Task: estimate the PET-OMat-S (machine-learned potential) result for Cu3AsS4 (space group P-43m) (-1% uniaxial strain along [110]).
Answer: lowest ω_opt(Γ) (< 0 if imaginary) 75.58 cm^-1

Q: What does DFT (r2SCAN) give for AlTe (space group Fm-3m) (remark: without LO-TO splitting)?
A: The top zone-centre optical mode is 123 cm^-1.

Q: What does hybrid DFT (HSE06) give for Cu2CdPbSTe3 (space group Cm) (remark: doubtful)?
A: The calculated band gap is 0.2 eV.

Task: estimate the M11 result for YIn2ScN4 (space group Pm).
Answer: calculated Eg (direct) 7.192 eV

Q: What does HSE12s give for CuGePTe (space group R3m)?
A: The N(E) within ~0.2 eV of EF is 0.217 states/eV per atom and the average Fermi velocity is 4.397 10⁵ m/s.

Task: estimate the OFR2 result for CoNiAl5 (space group Cm).
Answer: N(E) within ~0.2 eV of EF 0.496 states/eV per atom

Task: estimate the DFT (r2SCAN) result for NbRuC (space group P3m1) (remark: doubtful).
Answer: resistivity ρ at 300 K 92 uOhm cm

Task: estimate the hybrid DFT (HSE06) result for WRh (space group P4/mmm).
Answer: N(E) within ~0.2 eV of EF 0.355 states/eV per atom and average Fermi velocity 9.459 10⁵ m/s

Task: estimate the DFT-PBEsol result for Mn2Co4In3Ga3 (space group I4/mmm).
Answer: alloy formation enthalpy from the P4/mmm parent compounds MnCo2Ga3 and MnCo2In3 64.34 meV atom⁻¹, polycrystalline Poisson's ratio ν (Hill average) 0.328, isotropic aggregate VP 4.787 km/s, transverse elastic wave velocity in the polycrystal 2.420 km/s and Debye temperature derived from elastic moduli 338.5 K

Q: What does BEEF-vdW give for Hf4AuN2S (space group P-6m2)?
A: The N(E) within ~0.2 eV of EF is 0.409 states/eV per atom.

Q: What does r2SCAN+D3(BJ) give for NbS2 (space group P63/mmc) (remark: without LO-TO splitting)?
A: The top zone-centre optical mode is 415 cm^-1.
Experiment gives NbS2 (3-layer polytype, R3m) a highest zone-centre phonon of 450 cm⁻¹ (Raman spectroscopy).

Task: estimate the DFT-PBEsol result for HfTi2Cu2NiAl3 (space group Amm2).
Answer: calculated band gap 0.0 eV